{"compound": "L10 AuCu", "method": "DFT-r2SCAN", "V/N [A^3/atom]": 14.5, "measured": "volume = 14.39 Å³/atom (diffraction)"}
{"compound": "MgZn5O6", "space_group": "P3m1", "method": "MACE-MPA-0 (machine-learned potential)", "stiffness matrix element C44 [GPa]": 36.81, "ν_VRH": 0.356, "polycrystalline longitudinal elastic wave velocity v_l [km s⁻¹]": 6.072, "transverse wave speed c_T in a polycrystalline solid [km s⁻¹]": 2.872, "elastic-constant Debye temperature T_D [K]": 415.9}
{"compound": "ordered Ta0.375Nb0.625N", "space_group": "P3m1", "system": "+1.5% uniaxial strain along [0001]", "method": "DFT-r2SCAN", "electronic DOS in a window of about ±0.4 eV centered on the Fermi energy [states/eV per atom]": 0.071, "E(ε) − E(0) [meV per atom]": 5.636, "uniaxial stress (+ tensile, − compressive) [GPa]": 11.32}
{"compound": "Sn3HfF10", "space_group": "Pmmm", "method": "DFT-PBE", "V/N [A^3/atom]": 14.1}
{"compound": "ordered Cd0.4Zn0.6O", "space_group": "R3m", "method": "DFT (LDA)", "formation energy from the elements [eV atom⁻¹]": -1.48}
{"compound": "SnBi2Te4", "system": "sheet, on the lattice of GeBi2Te4", "method": "DFT-PBE", "VBM depth below vacuum [eV]": 4.97}
{"compound": "SiO2", "space_group": "P6222", "system": "+1.5% uniaxial strain along [1-100]", "method": "DFT-PBEsol", "calculated minimum vertical band gap [eV]": 5.731, "measured": "unstrained SiO2 (P42/mnm): optical gap = 8.75 eV (single crystal, 290 K, optical absorption threshold)"}
{"compound": "Mn3FeNi12", "space_group": "P4/mmm", "method": "RPBE", "electronic DOS in a window of about ±0.4 eV centered on the Fermi energy [states/eV per atom]": 0.866, "spin polarization P close to the Fermi level [%]": -1.40, "largest atomic spin magnetic moment [μB]": 3.174}
{"compound": "GeSi2N4", "space_group": "P21/m", "method": "DFT-PBE", "effective mass of electrons [m_0]": 0.42}
{"compound": "Hg2STe", "space_group": "P-4m2", "system": "+1.5% uniaxial strain along [001]", "method": "Stillinger-Weber (force field)", "V/N [A^3/atom]": 29.1}
{"compound": "calcite-type GaBO3", "method": "AM05", "V/N [A^3/atom]": 8.7, "measured": "volume = 8.53 Å³/atom (100 K, diffraction)"}
{"compound": "cubic BaF2", "space_group": "Fm-3m", "method": "DFT-PBE", "ν_VRH": 0.308, "polycrystalline longitudinal elastic wave velocity v_l [km s⁻¹]": 4.258, "transverse wave speed c_T in a polycrystalline solid [km s⁻¹]": 2.244, "elastic-constant Debye temperature T_D [K]": 272.7, "measured": "Poisson's ratio = 0.31 (fluorite), longitudinal speed of sound = 4.35 km/s (fluorite, polycrystal), transverse speed of sound = 2.28 km/s (fluorite, polycrystal), Debye temperature = 283 K (cubic)"}
{"compound": "Nb", "space_group": "Im-3m", "method": "DFT-PBEsol", "bulk modulus [GPa]": 188, "measured": "bulk modulus = 170.3 GPa (bcc)"}
{"compound": "KMnH3", "space_group": "Pm-3m", "system": "on the lattice of RbMnH3", "method": "DFT-PBEsol", "net magnetization [μ_B/atom]": 0.00}
{"compound": "antifluorite Mg2Sn", "space_group": "Fm-3m", "method": "DFT-PBEsol", "electronic DOS in a window of about ±0.2 eV centered on the Fermi energy [states/eV per atom]": 0.088}
{"compound": "Zn2SnSiO6", "space_group": "R3", "method": "SevenNet-l3i5 (machine-learned potential)", "bulk modulus [GPa]": 127}
{"compound": "PbLaTi2O6", "space_group": "R32", "method": "SCAN", "electronic DOS in a window of about ±0.2 eV centered on the Fermi energy [states/eV per atom]": 0.298}
{"compound": "RuCoSnAl", "space_group": "P4mm", "method": "MACE-MPA-0 (machine-learned potential)", "G_VRH [GPa]": 81.00, "E_Hill [GPa]": 210.2, "stiffness matrix element C11 [GPa]": 279.6, "stiffness matrix element C12 [GPa]": 123.7, "stiffness matrix element C13 [GPa]": 122.0, "stiffness matrix element C33 [GPa]": 264.8}
{"compound": "NbN", "space_group": "I41md", "method": "DFT-HSE06", "calculated minimum vertical band gap [eV]": 1.203}
{"compound": "Al4PAs3", "space_group": "Cm", "method": "SevenNet-0 (machine-learned potential)", "remark": "without LO-TO splitting", "highest Γ-point phonon frequency [cm-1]": 384}
{"compound": "Ta2NbW2C5", "space_group": "R-3m", "system": "at 10 GPa", "method": "LAK", "calculated band gap E_g [eV]": 0.00}
{"compound": "ZrPd2NiGe4", "space_group": "Pm", "method": "DFT-r2SCAN", "remark": "doubtful: it relaxed to a cell whose proportions differ from the given one's by over 8%", "electronic DOS in a window of about ±0.2 eV centered on the Fermi energy [states/eV per atom]": 0.444}
{"compound": "LiCaHSnO4", "space_group": "P21", "method": "rSCAN", "effective mass of electrons [m_0]": 0.47}
{"compound": "MoReS4", "system": "sheet, on the lattice of MoReSe4", "method": "DFT-PBE", "electronic DOS in a window of about ±0.2 eV centered on the Fermi energy [states/eV per atom]": 0.458}
{"compound": "BaSrTiSnO6", "space_group": "F-43m", "system": "-1.5% biaxial strain in the (001) plane", "method": "DFT (LDA)", "calculated band gap E_g [eV]": 3.26}
{"compound": "trigonal Te", "system": "-1.5% uniaxial strain along [1-100]", "method": "PBE+D3(BJ)", "remark": "without LO-TO splitting", "highest Γ-point phonon frequency [cm-1]": 127, "measured": "unstrained Te (crystalline tellurium, P3121): highest zone-centre phonon = 142 cm⁻¹ (Raman scattering)"}
{"compound": "NbWS2Se2", "space_group": "P3m1", "method": "PBE+D3(BJ)", "V/N [A^3/atom]": 19.1}
{"compound": "orthorhombic MgSiN2", "method": "PBE+D3(BJ)", "remark": "doubtful: it includes the strain energy of another functional's geometry", "formation energy from the elements [eV atom⁻¹]": -1.25}
{"compound": "ordered In0.5Ga1.5O3", "space_group": "Cm", "method": "DFT-PBE", "shortest center-to-vertex distance in the O coordination polyhedron [angstrom]": 1.844, "largest O–ligand distance in the first coordination shell [angstrom]": 2.223}
{"compound": "cubic Cs2AgSbCl6", "system": "+3% biaxial strain in the (001) plane", "method": "DFT-PBEsol", "calculated minimum vertical band gap [eV]": 2.233}
{"compound": "ordered Ge0.5Si0.5O2", "space_group": "Cmmm", "system": "on the lattice of SnSiO4", "method": "DFT (LDA)", "calculated band gap E_g [eV]": 1.37}
{"compound": "LiAgIn2S4", "space_group": "I-4", "method": "DFT-PBEsol", "directionally averaged hole effective mass (harmonic mean) [m_0]": 0.451}